Simulation summary

| formula | space group | theory | remark | enthalpy of formation [eV/atom] | experiment |
|---|---|---|---|---|---|
| cubic Laves phase Ir₂Ca | - | rSCAN | doubtful: it includes the strain energy of another functional's geometry | -0.48 | - |
| W7Mo | C2/m | r²SCAN | - | 0.00 | - |
| orthorhombic GaIn₂Te₂Se | #71 | GGA-PBEsol | - | -0.30 | - |
| MgTiO3 | P4mm | SevenNet-l3i5+D3(BJ) (machine-learned potential) | - | -2.77 | MgTiO3 (R-3): formation enthalpy = -1570 kJ/mol (298 K, Kubaschewski's thermochemical tables) |
| AuHgPbP2 | Cm | PET-OMat-S (machine-learned potential) | - | -0.02 | - |
| cubic ordered Ge₀.₅Si₀.₅O₂ | #216 | MACE-MPA-0+D3(BJ) (machine-learned potential) | - | -2.31 | - |
| NiCu | I41/amd | GGA-PBEsol | doubtful: it includes the strain energy of another functional's geometry | 0.05 | - |
| CsRb2VF7 | P4/mbm | PBE+U | - | -3.13 | - |
| orthorhombic MoWSn₂S₈ | #25 | r²SCAN | doubtful: it includes the strain energy of another functional's geometry | -0.33 | - |
| cubic SnHfCaSrO₆ | #216 | GGA-PBEsol | - | -2.85 | - |
| Zr2Sn2S5Se3 | Pm | DFT-LDA | doubtful: it includes the strain energy of another functional's geometry | -0.93 | - |
| Mg3Ag2Se4 | P-43m | PBE+D3(BJ) | - | -0.75 | - |